NTi3Zn3 (Fd-3m) was studied in DFT (r2SCAN), where its E_f equals -0.81 eV per atom.

Within r2SCAN+rVV10, Zr2InC MAX phase (P63/mmc) is found to have an average volume per atom of 18.2 Å^3/atom.

The (211) facet of BaP4Pd2 (I4/mmm) was studied in DFT (r2SCAN) (remark: on (211), S next to Ba, H to P), where its E_a(H2S* dissociation, r2SCAN) equals 0.38 eV, its final-state energy for H2S dissociation onto adjacent sites (r2SCAN) equals -0.13 eV and its r2SCAN transition-state energy for H2S dissociation equals -0.106 eV.

Within DFT (r2SCAN), GaRhY2 (P21/m) is found to have an E_f of -0.78 eV per atom.

TlSmW2O8 (C2/c) was studied in DFT (r2SCAN) (remark: 4f moments left out), where its net magnetic moment μ equals 0.00 μB per atom.

Nb3Se8W (Cm) was studied in r2SCAN+D4 (remark: the magnetic order is undecided), where its site magnetic moment (max.) equals 0.48 μ_B, its volume magnetization μ_0M equals 0.04 T, its abs(P(E_F)) equals 92 % and its energy gain of the FM state over the most stable alternative spin configuration equals 1 meV per magnetic atom.

Within DFT (r2SCAN), CaH4Rb2 (I4/mmm) is found to have a D_calc of 2.41 g/cm3, an energy above the lowest-energy combination of other phases of 3 meV atom⁻¹ and an energy of cohesion of 2.28 eV per atom.

Cu3PS4 (Pmn21) was studied in r2SCAN+rVV10, where its E_f equals -0.38 eV per atom.

Within hybrid DFT (HSE06), BaLa2O5Zn (I4/mcm) is found to have a calculated smallest direct gap of 4.94 eV, a D_calc of 6.76 g/cm3 and an energy above the lowest-energy combination of other phases of 11 meV atom⁻¹.

Within DFT (r2SCAN), interstitial helium in ordered Hf0.5Ti1.5C (P-3m1) is found to have a single-atom helium binding energy in the host of -1.86 eV, a volume occupied by a single inserted He atom of 5.3 Å3 and a Δμ_tot of the cell upon incorporation of a single He atom of 4.51 μ_B.

Within DFT (r2SCAN), the (001) facet of B2Fe4MnSi (I4/mcm) is found to have an E_vac − E_F of 4.70 eV.

CuSe4Y5 (C2/m) was studied in DFT (r2SCAN), where its calculated energy band gap equals 0.00 eV.

CuO3Sr2 (Immm) was studied in r2SCAN+U, where its E_f equals -2.38 eV per atom.

Within DFT (r2SCAN), the (100) surface of MnPt3B (Pm-3m) is found to have a specific surface energy of 0.68 J m-2.

AuMn2Ti3 (P-3m1) was studied in DFT (r2SCAN), where its E_f equals -0.20 eV per atom.

Ag3AuLa20S32 (I-4) was studied in DD-r2SCANH with spin-orbit coupling, where its calculated energy band gap equals 2.23 eV.

Co3Fe3Ge2 (Pmmm) was studied in DFT (r2SCAN), where its bulk modulus B_0 equals 193 GPa.

Within r2SCAN+rVV10, AsS3Zn (C2/m) is found to have a G of 20 GPa and an elastic modulus of 50 GPa.

Within band alignment (HSE06, as a correction to r2SCAN+rVV10), the (0001) facet of As2STe2 (R-3m) is found to have a HER driving force of conduction-band electrons at pH 7 from HSE06 of 0.25 eV, a HSE06 driving force for water oxidation at pH 7 of -0.64 eV and a lower of the HER and OER driving forces at pH 7 for the most stable facet (HSE06) of -0.64 eV.

Within G0W0@r2SCAN (with r2SCAN's spin-orbit coupling added), petzite (Ag3AuTe2) is found to have a calculated direct QP gap (G₀W₀+SOC) of 0.40 eV and a calculated difference between the direct and fundamental band gaps (G0W0+SOC) of 0.03 eV.

Within DFT (r2SCAN), B4CrHf (Pbam) is found to have an average volume per atom of 8.9 Å^3/atom.

BiNi2S (Fmm2) was studied in r2SCAN+rVV10, where its bulk modulus B_0 equals 80 GPa.

The (211) facet of ErPt2Si (Pnma) was studied in DFT (r2SCAN), where its specific surface energy equals 1.49 J m-2.

AlB2 (P6/mmm) was studied in DFT (PBEsol), where its average volume per atom equals 8.5 Å^3/atom.

Within DFT (r2SCAN), O48Pb16PdTi3Zr12 (P1) is found to have a G of 55 GPa and an elastic modulus of 136 GPa.

Within DFT (r2SCAN), the (10-17) facet of Ta2W5 (R-3m) is found to have a specific surface energy of 3.35 J m-2.

Hf15O32Sn (P1) was studied in hybrid DFT (HSE06), where its calculated energy band gap equals 5.31 eV.

Within r2SCAN+rVV10, ordered Mg0.5Zn0.5Se (Pmn21) is found to have a calculated energy band gap of 2.49 eV.

Within DFT (r2SCAN), the (210) surface of NbGe (P213) is found to have a specific surface energy of 1.87 J m-2.

petedunnite (CaO6Si2Zn) was studied in r2SCAN+U, scaled to measurement, where its Mn²⁺ luminescence energy from r2SCAN+U equals 1.82 eV.

When Br9Cs3Sb2 (P-3m1) is measured, the optical gap is 2.66 eV (powder, exciton absorption peak). Within DFT (r2SCAN), trigonal Br9Cs3Sb2 (P-3m1) is found to have a calculated smallest direct gap of 2.14 eV.

BaS4SiSr (P21/m) was studied in DFT (r2SCAN), where its E_f equals -1.87 eV per atom.